| Formula | Space group | System | observed | Method | Result |
|---|---|---|---|---|---|
| trigonal Ga9Ge2SiBiAs5 | #156 | - | - | r2SCAN meta-GGA | calculated VBM–CBM gap 0.00 eV |
| InAlF6 | Fm-3m | (100) surface | - | r2SCAN meta-GGA | surface energy γ 0.87 J/m2 |
| trigonal Y2ZrN3 | #164 | - | - | r2SCAN meta-GGA | mass per unit volume 6.33 g/cm3; ΔE vs. competing phases 6 meV/atom; cohesion energy 6.69 eV/atom; density of states at the Fermi energy 0.18 per eV per atom |
| cubic Mn5Co24 | #217 | (110)-oriented surface | - | r2SCAN meta-GGA | workfunction 4.47 eV |
| eta-AuSn4 | Ccce | - | AuSn4 (Aea2): volume = 24.84 Å³/atom (diffraction) | r2SCAN meta-GGA | mean atomic volume 25.5 A^3/atom |
| RbHf4Zr2TiN8 | R-3m | - | - | r2SCAN meta-GGA | net magnetization 0.00 μB/atom |
| Fe3Al2Si3 | P-1 | (010) surface | - | RPBE | RPBE E_ads(N2, molecular) -0.61 eV |
| GaAsO4 | C2221 | - | - | r2SCAN+rVV10, averaged at 300 K | avg. mh* 4.84 mₑ |